Calculated properties

PET-OMat-S (machine-learned potential) predicts that K2NiF4-type Ca₂GeO₄ ((001) in-plane biaxial strain of +0.75%) has a volume of 12.2 Å³/atom. Measurements on unstrained Ca2GeO4 (Pnma) find a volume of 14.46 Å³/atom (295 K, diffraction). HSE gives KAt [P63/mmc] a volume of 61.0 Å³/atom. r2SCAN+rVV10 gives Zr₂HfS₂Se₄ [P3m1] ((0001) in-plane biaxial strain of -0.75%) a volume of 24.3 Å³/atom. GGA-PBEsol gives Na₂ZrSeO₆ [R-3] ((0001) in-plane biaxial strain of +1%) a volume of 11.2 Å³/atom. GGA-PBEsol predicts that LuNiPb [P6₃mc] has a volume of 19.9 Å³/atom. r2SCAN+rVV10 predicts that Pt₄Ag₃Sn [I4/mmm] has a volume of 16.2 Å³/atom. GGA-PBEsol predicts that RuCo₃Ag [R3m] (under 8 GPa pressure) has a volume of 12.0 Å³/atom. r²SCAN predicts that TiTa₂C [Cmmm] has a volume of 15.1 Å³/atom. SevenNet-l3i5 (machine-learned potential) gives Fe₃Al₂Si [P-3m1] ((0001) in-plane biaxial strain of +1%) a volume of 11.4 Å³/atom. HSE gives In₂Al₅P₅Sb₂ [R3m] (+3% uniaxial deformation along [11-20]) a volume of 24.7 Å³/atom. GGA-PBEsol predicts that Ag₄ZrTe₄ [I-42m] has a volume of 28.9 Å³/atom. r²SCAN predicts that NiAs-type BaO [P6₃/mmc] (under 12 GPa pressure) has a volume of 18.2 Å³/atom. r²SCAN predicts that ordered W₀.₆Mo₀.₄N [Cm] ((001) in-plane biaxial strain of +0.5%) has a volume of 10.3 Å³/atom. HISS+SOC predicts that CsRbPdC₂ [P3m1] has a volume of 28.0 Å³/atom. GGA-PBEsol predicts that InSc₂Al₄N₇ [R3m] has a volume of 12.2 Å³/atom. GGA-PBEsol predicts that CuCo₅ [Cmmm] has a volume of 10.5 Å³/atom.